{"compound": "ordered Hg0.5Zn0.5Se0.25Te0.75", "space_group": "Pm, monoclinic", "system": "neutral Zn vacancy defect (Vac_{Zn}) (site 2 of 4), 32-atom supercell, referenced to the pure elements", "method": "DFT-HSE06", "remark": "doubtful: it includes the strain energy of another functional's geometry", "formation energy E_f [eV]": 2.85}
{"compound": "CaO6Y2Zr", "space_group": "R3, rhombohedral", "system": "substitutional Lu impurity at the Y site (Lu_{Y}) (site 2 of 2), 1 of 8 replaced", "method": "DFT-r2SCAN", "unit-cell parameter a [Å]": 5.701, "c-axis lattice parameter [Å]": 14.92, "⟨d⟩ from the doped site to its 6 NNs [Å]": 2.255, "volume change per atom [%]": -0.417}
{"compound": "Ge6Mo2Ti", "space_group": "C222, orthorhombic", "system": "substitutional Al impurity at the Ge site (Al_{Ge}) (next to 5 Ge, 2 Mo and 3 Ti), 1 of 24 replaced", "method": "DFT-r2SCAN", "density of states N(E) averaged over approximately EF ± 0.4 eV [states/eV per atom]": 0.371}
{"compound": "Sr2RhZn", "space_group": "R3m", "system": "(11-20) surface, 4.3 Å film", "method": "DFT-r2SCAN", "remark": "doubtful", "density of states N(E) averaged over approximately EF ± 0.2 eV [states/eV per atom]": 0.718}
{"compound": "LaSe2", "space_group": "C2/m", "system": "neutral La vacancy, 24-atom cell", "method": "EV93", "calculated largest Eg near the Fermi energy [eV]": 1.447, "calculated highest occupied to lowest unoccupied eigenvalue gap [eV]": 0.000, "lab value": "LaSe2 (P21/c): band gap = 1.06 eV (film, optical transmission)"}
{"compound": "Pd2V", "space_group": "Immm, orthorhombic", "system": "(1 0 0)-oriented surface, thickness t = 4.0 Å", "method": "SevenNet-0 (machine-learned potential)", "E_surf [J m-2]": 1.96}
{"compound": "CuEuGa3", "space_group": "I4mm, tetragonal", "system": "(1 0 0)-oriented surface, thickness t = 8.4 Å", "method": "DFT-r2SCAN", "remark": "not the ground state; doubtful", "density of states N(E) averaged over approximately EF ± 0.2 eV [states/eV per atom]": 0.744, "spin polarization around the Fermi energy [%]": 44.83}
{"compound": "C3Ge2S3SiZn3", "space_group": "P31m, trigonal", "method": "DFT-r2SCAN", "V/N [Å^3/atom]": 14.7}
{"compound": "AgIMg2O6", "space_group": "R3, rhombohedral", "system": "substitutional Zn impurity at the Ag site (Zn_{Ag}), 1 of 4 replaced", "method": "DFT-HSE06", "remark": "doubtful", "calculated largest Eg near the Fermi energy [eV]": 1.685}
{"compound": "Pd5SbSc", "space_group": "P4/mmm, tetragonal", "system": "neutral Sc on the Pd site (Sc_{Pd}) (10-fold site), 28-atom simulation cell", "method": "MN15-L", "density of states N(E) averaged over approximately EF ± 0.4 eV [states/eV per atom]": 0.273}
{"compound": "B2Ir5Mg2Mn", "space_group": "P4/mbm, tetragonal", "system": "substitutional Pd impurity at the Ir site (Pd_{Ir}) (4-fold site), 1 of 20 replaced", "method": "DFT-HSE06", "remark": "not the ground state", "density of states N(E) averaged over approximately EF ± 0.4 eV [states/eV per atom]": 0.238, "spin polarization around the Fermi energy [%]": 3.34, "net magnetic moment of the simulation cell (spin only) [μB]": 15.91, "maximum local spin moment [μB]": 4.049}
{"compound": "MoCu", "space_group": "P4/mmm", "system": "(110) surface, 9.1 Å film", "method": "DFT-HSE06", "work function Φ [eV]": 4.08}
{"compound": "AgAl2Ti", "space_group": "P4mm, tetragonal", "system": "neutral Al vacancy defect (Vac_{Al}) (next to 8 Al and 4 Ti), 32-atom simulation cell", "method": "DFT-r2SCAN", "mean outward NN displacement Δr around the defect [Å]": -0.049, "maximum displacement of a host atom from its unrelaxed position [Å]": 0.218}
{"compound": "Al3As3Ga3PSb2", "space_group": "Cm, monoclinic", "method": "DFT-HSE06", "unit-cell parameter a [Å]": 7.091, "b-axis length [Å]": 12.29, "c-axis lattice parameter [Å]": 7.093, "ρ_calc [g/cm³]": 4.495, "nearest-neighbor distance averaged over all atoms [Å]": 2.455, "lattice angle β of the conventional cell [degrees]": 109.4}
{"compound": "Ca2Cu2Ga", "space_group": "C2/c, monoclinic", "method": "DFT-PBEsol", "calculated band-gap energy [eV]": 0.00}
{"compound": "AlNb2O8Sc", "space_group": "Cm, monoclinic", "system": "neutral Al on the Nb site (Al_{Nb}) (5-fold site), 36-atom simulation cell", "method": "DFT-PBEsol", "net magnetic moment of the simulation cell (spin only) [μB]": 2, "maximum local spin moment [μB]": 0.917}
{"compound": "MoSi2-type AlCr2", "system": "substitutional Zn impurity at the Cr site (Zn_{Cr}), 1 of 18 replaced", "method": "DFT-HSE06", "density of states N(E) averaged over approximately EF ± 0.4 eV [states/eV per atom]": 0.428}
{"compound": "Al4CuNi", "space_group": "P-3m1, trigonal", "method": "MACE-MPA-0 (machine-learned potential)", "second-order elastic constant C44 [GPa]": 40.47, "ν_VRH": 0.345, "polycrystalline P-wave velocity [km s⁻¹]": 5.651, "polycrystalline transverse sound velocity [km s⁻¹]": 2.748, "elastic Debye temperature θD [K]": 379.0}
{"compound": "CdI3Li", "space_group": "C2/m, monoclinic", "method": "PET-MAD-S 1.6+D3(BJ) (machine-learned potential)", "V/N [Å^3/atom]": 36.4}
{"compound": "cobalt diselenide (CoSe2)", "system": "(100) slab, ca. 9 Å thick, outermost selenium exchanged for tellurium", "method": "DFT-r2SCAN", "work function Φ [eV]": 4.75}
{"compound": "FeMg4Rh5", "space_group": "P4/mmm, tetragonal", "system": "(1 0 1)-oriented surface, thickness t = 12.0 Å", "method": "DFT-HSE06", "work function Φ [eV]": 3.69}
{"compound": "AgHg2InSe4", "space_group": "Ama2", "method": "PET-OMat-S (machine-learned potential)", "formation energy from the elements [eV/atom]": -0.31}
{"compound": "YAgOSe", "space_group": "R-3m", "system": "(11-20) surface, 7.9 Å film", "method": "r2SCAN+rVV10", "E_vac − E_VBM [eV]": 5.26}
{"compound": "MgS7Zn6", "space_group": "R3m, rhombohedral", "system": "substitutional N impurity at the S site (N_{S}) (site 7 of 7), 1 of 21 replaced", "method": "DFT-PBEsol", "remark": "doubtful", "net magnetic moment of the simulation cell (spin only) [μB]": 0.398, "maximum local spin moment [μB]": 0.120}
{"compound": "Ni3Bi2Te2", "space_group": "C2/m", "system": "(110) surface, 11.3 Å film", "method": "HISS", "remark": "doubtful: it includes the strain energy of another functional's geometry", "E_surf [J m-2]": 0.52}
{"compound": "Cu2GeHgS2Te2", "space_group": "Fmm2, orthorhombic", "system": "(1 1 0)-oriented surface, thickness t = 5.8 Å", "method": "DFT (LDA)", "remark": "doubtful: it includes the strain energy of another functional's geometry", "E_surf [J m-2]": 0.51}
{"compound": "Ca2ZnGa7", "space_group": "P-4m2", "system": "neutral Ga-on-Ca antisite, 30-atom cell, from the pure elements", "method": "r2SCAN+SOC", "remark": "doubtful: it includes the strain energy of another functional's geometry", "formation energy E_f [eV]": 2.92}
{"compound": "HfSe4Sn", "space_group": "P-3m1, trigonal", "system": "substitutional Ga impurity at the Hf site (Ga_{Hf}), 1 of 4 replaced", "method": "rev-vdW-DF2", "unit-cell parameter a [Å]": 3.811, "c-axis lattice parameter [Å]": 12.01, "⟨d⟩ from the doped site to its 6 NNs [Å]": 2.662, "volume change per atom [%]": -2.024}
{"compound": "Au2Ba2Sn", "space_group": "Immm, orthorhombic", "method": "r2SCAN+D3(BJ)", "density of states N(E) averaged over approximately EF ± 0.2 eV [states/eV per atom]": 0.279}
{"compound": "CuNi3Sn2Sb", "space_group": "Cm", "system": "(010) surface, 4.0 Å film", "method": "DFT-PBEsol", "E_surf [J m-2]": 1.27}
{"compound": "Al4Cu5Ni", "space_group": "P3m1, trigonal", "method": "DFT-HSE06", "remark": "doubtful: it includes the strain energy of another functional's geometry", "formation energy from the elements [eV/atom]": 0.04}
{"compound": "β-Mg2P2O7", "space_group": "C2/m", "method": "HLE16", "me* [m₀]": 0.58}